Calculated properties

At the r2SCAN+D4 level, MgO [Fm-3m] (+1.5% shear strain between [110] and [001]) shows a computed band gap of 5.74 eV. In experiments on unstrained MgO (Fm-3m), the band gap is 7.8 eV.

According to PBE0, calcite-type InBO3 has a computed band gap of 5.46 eV. Experimentally, it has a band gap of 5.4 eV (powder).

At the SCAN level, Al2InP2As [No. 119] (cell parameters taken from GaAl2P2As) shows a computed band gap of 1.68 eV.

At the GW (G0W0 from PBEsol) level, InBN2 [P-4m2] (+0.5% biaxial strain in the (001) plane) shows a computed band gap of 1.65 eV.

At the HSE06@PBE level, BiAgCs2Br6 [No. 225] (at a pressure of 1.5 GPa) shows a computed band gap of 2.05 eV. Measurements on BiAgCs2Br6 (double perovskite, Fm-3m) at ambient pressure find a band gap of 1.95 eV (single crystal, indirect).

At the HSEsol level, O3-ScNaO2 [No. 166] (at a pressure of 4 GPa) shows a computed band gap of 5.80 eV.

According to HSE06@PBE, chalcopyrite AlAgSe2 [No. 122] has a computed band gap of 2.20 eV. Measurements on it find a band gap of 2.55 eV (chalcopyrite).

According to PBE0, CsCl-type CsBr [No. 221] (at a pressure of 4 GPa) has a computed band gap of 6.35 eV. Experiment gives CsBr (Pm-3m) at ambient pressure a band gap of 7.3 eV.